ZrPdNiGe in F-43m was studied in SevenNet-0 (machine-learned potential) (remark: without LO-TO splitting), where its highest optical phonon frequency at Γ equals 164 1/cm.
Within GFN1-xTB (tight binding), InAl2P3 in I-4m2 (+1% biaxial strain in the (001) plane) is found to have a ΔE vs. the undeformed cell of 1.237 meV/atom and a mean biaxial stress (tension positive) of 0.848 GPa.
Within MACE-MPA-0 (machine-learned potential), HgTe in P3221 (+3.6% shear strain between [11-20] and [0001]) is found to have a ΔE vs. the undeformed cell of 1.775 meV/atom and a shear stress of 0.474 GPa.
Within G0W0+BSE, trigonal Cs₂KI₃ in P-3m1 is found to have a real part of the complex refractive index at 589 nm with excitonic effects of 1.732.
Within HISS, MoSi2-type Cr₂Al (biaxially strained by +1.6% in the (110) plane) is found to have a minimum optical phonon frequency ω_min at the Γ point (imaginary modes negative) of 252.0 1/cm.
Measurements on La2Se3 (I-43d) find a band gap of 2.3 eV. Within ωB97X, monoclinic dilanthanum triselenide in C2/m is found to have a theoretical bandgap energy of 6.87 eV.
Within EAM (force field), monoclinic CoNiAl₅ in Cm (remark: without LO-TO splitting) is found to have a highest optical phonon frequency at Γ of 310 1/cm.
Cs2AlH5 in P4/mmm was studied in HSE06 (remark: without LO-TO splitting), where its highest optical phonon frequency at Γ equals 1511 1/cm.
Within r²SCAN, hexagonal lutecium in P6₃/mmc (biaxially strained by +3% in the (11-20) plane) is found to have a near-Fermi-level density of states (DOS, window half-width ≈ 0.2 eV) of 1.765 states/eV per atom, an average Fermi velocity of 2.816 10⁵ m/s, a free-carrier plasma energy averaged over all directions of 3.913 eV, a (ρλ)_avg over directions of 10.27 10⁻¹⁶ Ω m², a ΔE vs. the undeformed cell of 16.04 meV/atom and a mean biaxial stress (tension positive) of 2.601 GPa.
Within TPSS, tetragonal Cu₄TiTe₄ in I-42m (remark: doubtful: it includes the strain energy of another functional's geometry) is found to have a ΔHf of -0.20 eV per atom.
monoclinic HgSnSTe in C2/m (in the PbSnSTe lattice) was studied in r²SCAN, where its minimum optical phonon frequency ω_min at the Γ point (imaginary modes negative) equals -42.42 1/cm.
orthorhombic CaZnVO₄ in Imma was studied in LDA, where its net magnetic moment μ equals 0.14 μB/atom.
Within PET-OMat-S (machine-learned potential), tetragonal Li₂InGaSe₄ in I-4 is found to have an elastic modulus C44 of 23.18 GPa, a νH of 0.289, a polycrystalline longitudinal elastic wave velocity vl of 3.617 km s⁻¹, a polycrystalline shear wave velocity of 1.970 km s⁻¹ and a Debye temperature from elastic constants of 222.1 K.
Within HSE06, orthorhombic CsIn₂ in Imma is found to have a K0 of 16 GPa.
Within MS0, tetragonal AlGaSe₅ in I-4 (pressurized to 1.5 GPa) is found to have a theoretical bandgap energy of 2.08 eV.
Experimentally, N2 (Pa-3) at ambient pressure has a highest zone-centre phonon of 2328 cm⁻¹ (Raman). alpha-nitrogen (N) (pressurized to 1.5 GPa) was studied in r²SCAN+D3(BJ) (remark: without LO-TO splitting), where its highest optical phonon frequency at Γ equals 2423 1/cm.